First-principles data

BiSb₃Se₂Te₄ (space group Cm) | PBE+D3(BJ) | lattice constant a: 7.302 Å | lattice constant b: 4.216 Å | lattice constant c: 19.76 Å
ordered Hf₀.₅Zr₀.₅Si (space group Pmc2₁) | PW91 | density of states within about 0.2 eV of the Fermi level: 0.251 states/eV per atom
MgAu2PbSn2 (space group R3m), (11-20) surface, 9.2 Å film | DFT-PBEsol | work function: 4.14 eV
CdInAlS4 (space group R3m), sheet, 1 layer | DFT (LDA) | calculated band gap: 0.80 eV [measured: bulk CdInAlS4 (hexagonal): band gap 3.2 eV]
In₃PAs₂(11-20) slab (space group P3m1), film thickness 8.6 Å | HSE06+D3(BJ) | electron affinity: 3.86 eV
ordered PbSe₀.₅Te₀.₅ (space group R-3m), I_Se, 1-in-7 replacement | DFT-PBEsol | lattice constant a: 4.473 Å | lattice constant c: 21.89 Å | mean distance from the doped site to its 6 nearest neighbours: 3.346 Å | change in volume per atom: 1.922 %
Ga₂MoO₆ (space group P4₂/mnm), Cd_Ga, 1-in-8 replacement | PBEsol0 (remark: doubtful) | calculated widest gap near the Fermi level: 1.739 eV
HfTiN2F2 (space group Pm) | DFT-PBEsol | lattice constant a: 4.797 Å | lattice constant b: 3.203 Å | lattice constant c: 4.844 Å
PtTe (space group R-3m), neutral V_Pt, calculated in a cell of 28 atoms | DFT-PBEsol | density of states within about 0.4 eV of the Fermi level: 0.457 states/eV per atom
Sc2FeCoO6 (space group R3) | DFT-PBEsol | elastic constant C44: 90.98 GPa | highest zone-centre vibration of the computed cell: 643.4 cm⁻¹ | largest spin moment on one atom: 3.648 μB
Al₂PN, nanosheet | DFT-HSE06 | calculated band gap: 1.84 eV
ordered Hf₀.₅Ti₀.₅N(010) slab (space group Pmmn), film thickness 6.6 Å | DFT-PBE | surface energy: 1.35 J/m²
AgGaSeTe(11-20) slab (space group P3m1), film thickness 5.8 Å | PET-OMAD-S (machine-learned potential) (remark: doubtful: the cells may differ in a second way, such as a distortion that only some of them made, so their differences needn't come from the stated change) | surface energy: -0.02 J/m²
SrCa4S5 (space group R-3m), (11-20) surface, 8.1 Å film | optB88-vdW | ionization potential: 4.32 eV
SnGe₂Te₃(010) slab (space group Cm), film thickness 4.3 Å | DFT-r2SCAN | ionization potential: 4.78 eV
orthorhombic PbCl₂, neutral V_Pb, calculated in a cell of 24 atoms | DFT-PBEsol | calculated widest gap near the Fermi level: 2.236 eV | calculated gap between filled and empty levels: 2.236 eV [measured: PbCl2 (Pnma): band gap 4.86 eV (probably a direct gap, at an unstated temperature, from optical spectra, on microcrystals embedded in NaCl)]
In(001) slab (space group Fm-3m), film thickness 12.0 Å | DFT-PBE | work function: 3.88 eV [measured: In (I4/mmm): work function 4.12 eV]
B₄Al₄P₆SbAs (space group Imm2) | DFT-PBEsol | formation energy: -0.09 eV per atom
In2GaAsSb2 (space group P3m1), Zn substituting for In (next to 3 As and 1 Sb), 1 in 8 | DFT-PBE | substitution energy: 0.34 eV
ordered Sr₀.₅Ca₀.₅Mg₂(10-10) slab (space group P6₃mc), film thickness 11.0 Å | DFT-PBEsol | mean distance to the nearest neighbour: 3.255 Å | distance between the film's outermost nuclei: 9.198 Å | shortest distance between two atoms: 3.085 Å
VMoN2 (space group P-3m1), (10-10) surface, 9.7 Å film | DFT (LDA) (remark: doubtful: it includes the strain energy of another functional's geometry) | surface energy: 2.49 J/m²
HfGa(11-20) slab (space group P-6m2), film thickness 7.8 Å | DFT-PBEsol | density of states within about 0.2 eV of the Fermi level: 0.851 states/eV per atom
InTe, neutral V_Te in a sheet, calculated in a cell of 36 atoms | HSE06+D3(BJ) (remark: doubtful) | ionization potential: 5.51 eV
TaSi₃C₄(11-20) slab (space group P3m1), film thickness 7.9 Å | DFT-r2SCAN (remark: doubtful: it includes the strain energy of another functional's geometry) | surface energy: 2.27 J/m²
Ga2Te5 (space group I4/m), Ge substituting for Ga, 1 in 8 | PBE+D3(BJ) (remark: doubtful: it includes the strain energy of another functional's geometry) | substitution energy: 1.02 eV
L10 NiFe (space group P4/mmm), (101) surface, 10.3 Å film | DFT-PBE | net magnetic moment: 1.67 μB per atom
ZrGeO₄ (space group I4₁/a), neutral Ge_Zr, calculated in a cell of 24 atoms | DFT-PBEsol | mean outward shift of the defect site's first shell of neighbours: -0.044 Å | largest shift of a host atom: 0.207 Å
MoAlB MAB phase(001) slab (space group Cmcm), film thickness 6.2 Å | DFT-PBE | density of states within about 0.2 eV of the Fermi level: 0.676 states/eV per atom
InGa₅N₆ (space group P1), neutral V_Ga (site 2 of 5), calculated in a cell of 24 atoms | DFT-PBEsol (remark: doubtful: it relaxed to a cell whose proportions differ from the given one's by over 8%) | net spin moment of the cell: 2.978 μB | largest spin moment on one atom: 0.485 μB
Hf₂Au (space group I4/mmm), Nb_Hf, x_Nb = 5.56% | DFT-PBEsol | density of states within about 0.4 eV of the Fermi level: 0.532 states/eV per atom
ordered CoGe₀.₂₅Si₀.₇₅ (space group R3), Al_Co (next to 6 Co, 1 Ge and 6 Si), 1-in-16 replacement | DFT-PBE | lattice constant a: 6.369 Å | lattice constant c: 7.905 Å | mean distance from the doped site to its 13 nearest neighbours: 2.621 Å | change in volume per atom: 2.168 %
C14 TaCr₂(10-10) slab, film thickness 12.6 Å | PET-OMat-S (machine-learned potential) | surface energy: 3.11 J/m²